Simulation summary

With DFT (PBE), we obtain for Ca2OsH6 [#225] (-1% biaxial strain in the (110) plane) a V/N of 10.5 Å³ per atom.
With DFT (PBE), we obtain for CsKF2 [#123] a formation energy per atom of -2.63 eV/atom.
With HSEsol, we obtain for Sn2STe [P4/mmm] (on the lattice of Ge2STe) a computed energy band gap of 0.00 eV.
With vdW-DF-cx, we obtain for HfTi5C3N3 [#8] (+3.6% biaxial strain in the (100) plane) a density of states N(E) averaged over approximately E_F ± 0.4 eV of 0.323 states/eV per atom.
Calculations on Mg3O2S [P-3m1] with DFT (PBE) (remark: doubtful) yield a harmonic average of the effective mass of holes over crystal directions of 0.493 mₑ.
With PET-OMat-S (machine-learned potential), we obtain for Ru4Ge3Pb [#146] a lowest zone-center optical phonon frequency (negative if imaginary) of 83.38 cm-1.
Calculations on Co15In4Ge [#123] with DFT (PBE) yield a formation energy per atom of 0.19 eV/atom.
Calculations on Cs3BrI2 [P4/mmm] (+1.5% biaxial strain in the (001) plane, other dimensions held) with MACE-MPA-0 (machine-learned potential) (remark: without LO-TO splitting) yield a highest Γ-point phonon frequency of 114 cm-1.
With DFT (PBEsol), we obtain for CaMgS2 [#123] a ΔE relative to the R-3m configuration of 45.05 meV atom⁻¹.
With PBE+U, we obtain for CsGdZnTe3 [#11] a largest local magnetic moment (spin contribution) of 6.880 μ_B.
Calculations on PdPtSi [#189] with PET-OMat-S (machine-learned potential) yield a V/N of 14.8 Å³ per atom.
In the lab, Sn2OF2 (C2/m) shows a = 9.296, b = 8.076, c = 5.074 Å (diffraction structure determination, on the paper's own axes). In the lab, unstrained Sn2OF2 (C2/m) shows a density of 5.11 g/cm³ (single crystal, measured density). With rev-vdW-DF2, we obtain for Sn2OF2 [#12] (+0.8% biaxial strain in the (100) plane) (remark: doubtful: the cell may not be fully relaxed) a lattice constant a of 9.158 angstrom, a density of 5.132 g/cm³, a mean nearest-neighbour distance of 2.136 angstrom, a min. O–1NN distance of 2.080 angstrom, a maximum first-shell bond length around oxygen of 2.128 angstrom and a lattice strain Δd/d_0 of the (100) planes of -0.587 %.
With DFT (LDA), we obtain for monoclinic tantalum ditelluride [#12] a density of states N(E) averaged over approximately E_F ± 0.4 eV of 0.378 states/eV per atom.
When In2O3 (Ia-3) is measured, the optical gap is 3.75 eV (undoped). With RPBE, we obtain for indium oxide (In2O3) [#152] a computed energy band gap of 0.41 eV.
Calculations on RhNiAl2 [P4/mmm] (+1.2% uniaxial strain along [001]) with PW91 yield a V/N of 12.9 Å³ per atom.
With optB88-vdW, we obtain for In4NPSb2 [#160] a density of states N(E) averaged over approximately E_F ± 0.2 eV of 0.214 states/eV per atom.